Calculated properties

Cu3Au-type Pt3Cd, -1.6% biaxial strain parallel to (001)
functional: DFT-LDA
cell volume per atom: 15.2 Å3/atom

tetragonal cadmium germanium arsenide [P-4m2, no. 115]
functional: DFT (PBEsol)
cell volume per atom: 25.2 Å3/atom

orthorhombic Al2BAs3 [Imm2, no. 44], +0.5% biaxial strain parallel to (100)
functional: PET-OMat-S+D3(BJ) (machine-learned potential)
cell volume per atom: 19.6 Å3/atom

Y3AlN4 [R3m]
functional: DFT (r2SCAN)
cell volume per atom: 16.3 Å3/atom

tetragonal HfPtGe2 [P4/nmm, no. 129]
functional: hybrid DFT (HSE06)
cell volume per atom: 17.0 Å3/atom

orthorhombic Y2PdGe [Amm2, no. 38]
functional: hybrid DFT (HSE06)
cell volume per atom: 22.9 Å3/atom

beta-magnesium silicide, -1% [111] uniaxial strain
functional: hybrid DFT (HSE06)
cell volume per atom: 21.0 Å3/atom
measured: unstrained Mg2Si (Fm-3m): volume 21.22 Å³/atom (diffraction)

Hg5Zn2Te7 [I-4m2]
functional: SG4
cell volume per atom: 32.6 Å3/atom